Simulation summary

| Compound | Symmetry | System | Method | Remark | Result | expt. |
|---|---|---|---|---|---|---|
| antiperovskite Ca3NBi | Pm-3m | - | PET-OMat-S (machine-learned potential) | - | cell volume per atom 24 Å³ per atom | volume 23.36 Å³/atom (diffraction) |
| Hf₂CaPbO₆ | P4/mmm, no. 123 | - | HSE06@PBE | - | calculated energy band gap 4.4 eV | - |
| ordered MoS₁.₅Se₀.₅ | - | 2D slab | hybrid DFT (HSE06) | doubtful | E_vac − E_VBM 6.4 eV | - |
| O1-NiO₂ | P-3m1, no. 164 | -0.5% biaxial strain in the (0001) plane | PBE+D3(BJ) | without LO-TO splitting | maximum zone-center phonon frequency (no LO-TO splitting) 636 1/cm | - |
| OsNbLi₂N₆ | R-3, no. 148 | - | WC | doubtful: it includes the strain energy of another functional's geometry | ΔH_f 0.3 eV/atom | - |
| H₄MgZnO₄ | C2/m, no. 12 | - | PBE+D3(BJ) | - | cell parameter a 10.69 Å; lattice parameter b 3.185 Å; cell parameter along the c axis 5.520 Å; density 3.249 g/cm^3; avg. NN distance r_NN 1.197 Å; β (conventional cell) 120.9 deg | - |
| ordered Hg₀.₅Zn₀.₅S | P6₃mc, no. 186 | +2.25% shear strain between [1-100] and [0001] | DFT (r2SCAN) | - | CBM effective mass 0.10 m_e | - |
| RuTiSr₂O₆ | P4/mmm, no. 123 | at 4.5 GPa | TPSS | - | net magnetic moment μ 0.1 μB/atom | - |
| RuCo | R-3m, no. 166 | - | DFT (PBEsol) | not the ground state; doubtful | net magnetic moment μ 0.4 μB/atom | - |
| WCoPtNi | Pmmm | +1.6% biaxial strain in the (001) plane | DFT (PBEsol) | - | N(E) within ~0.2 eV of E_F 1.368 states/eV per atom; avg. Fermi velocity v_F 2.184 10⁵ m/s; elastic strain energy 7.993 meV atom⁻¹; half-trace of the in-plane stress tensor (compression negative) 6.128 GPa | - |
| InBr | - | 2D slab | TPSS | - | E_vac − E_VBM 4.9 eV | - |
| BeTi | Pm-3m | - | DFT (PBEsol) | - | density 3.853 g/cm^3; avg. NN distance r_NN 2.516 Å; cell parameter a 2.905 Å; mean distance between the titanium site and the 8 closest atoms 2.516 Å | a = 2.94 Å (B2, CsCl type, metastable phase, approximate stoichiometry) |
| η-InCu₂ | P6₃/mmc, no. 194 | - | DFT (PBEsol) | - | ΔH_f 0.1 eV/atom | formation enthalpy -24 kJ/mol (η) |
| AlLaSe₃ | I-4m2, no. 119 | - | GW (G0W0 from PBE) | - | calculated minimum direct band gap 1.248 eV | - |
| CoHf₁₀Sb₅ | I422, no. 97 | - | DFT (PBE) | - | cell parameter a 11.01 Å; cell parameter along the c axis 5.534 Å | - |
| TaNI | - | 2D slab | PW91 | - | vacuum work function 3.5 eV | - |
| CrN | I4/mmm | - | DFT (PBE) | doubtful | N(E) within ~0.4 eV of E_F 0.538 states/eV per atom | - |
| Sc₂YLaO₆ | P4/mmm, no. 123 | - | DFT (PBE) | - | density 5.204 g/cm^3; avg. NN distance r_NN 2.186 Å; cell parameter a 5.717 Å; cell parameter along the c axis 4.040 Å; mean distance between the scandium site and the 6 closest atoms 2.021 Å | - |
| SnZnAu₂S₄ | I-4, no. 82 | - | SevenNet-0 (machine-learned potential) | - | lowest zone-centre optic mode frequency (negative when imaginary) -48.06 1/cm | - |
| CoFe₃B₄ | Pm, no. 6 | - | PET-OMat-S (machine-learned potential) | - | cell volume per atom 8 Å³ per atom | - |
| ZnCuO₂ | R3m, no. 160 | - | MACE-MPA-0 (machine-learned potential) | - | lowest zone-centre optic mode frequency (negative when imaginary) 43.66 1/cm | - |
| AgCuBr₂ | R3m, no. 160 | -1% uniaxial strain along [0001] | DFT (PBEsol) | - | cell volume per atom 25 Å³ per atom | - |
| NbBiSr₂O₆ | I4/m, no. 87 | - | mBJ | - | m_h* (harmonic average over directions) 0.444 m_e | - |
| Ca2GeO4 | P21/c | on the lattice of Ca2SiO4 | DFT (PBEsol) | - | bulk elastic modulus 104 GPa | - |
| AlCuBr₄ | Cmmm, no. 65 | - | r2SCAN+rVV10 | - | calculated minimum direct band gap 0.936 eV | AlCuBr4 (P-42c): optical gap 4.39 eV (powder, diffuse reflectance onset) |
| NiNbHf₂Si₄ | Pm, no. 6 | - | PET-OMat-S (machine-learned potential) | without LO-TO splitting | maximum zone-center phonon frequency (no LO-TO splitting) 449 1/cm | - |
| wurtzite CdTe | - | - | HSE06@PBE | - | calculated energy band gap 1.5 eV | CdTe (wurtzite, P63mc): band gap 1.53 eV (nanostructure, micro-photoluminescence) |
| Cu₅AuBr₆ | P3m1, no. 156 | - | DFT (PBE) | doubtful: it includes the strain energy of another functional's geometry | ΔH_f -0.2 eV/atom | - |
| ordered SnS₀.₅Se₀.₅ | - | 2D slab | hybrid DFT (HSE06) | doubtful: the k-points may have missed a band edge, or a crossing of bands | calculated minimum direct band gap 1.556 eV | - |
| MoZrTi₂Si₄ | Pm, no. 6 | - | PET-OMat-S (machine-learned potential) | - | cell volume per atom 15 Å³ per atom | - |
| Mn5Fe5Si2C2 | Cmcm | - | DFT (PBE) | - | cell volume per atom 10 Å³ per atom | - |
| VPbNSb | P3m1, no. 156 | - | PET-OMat-S (machine-learned potential) | without LO-TO splitting | maximum zone-center phonon frequency (no LO-TO splitting) 523 1/cm | - |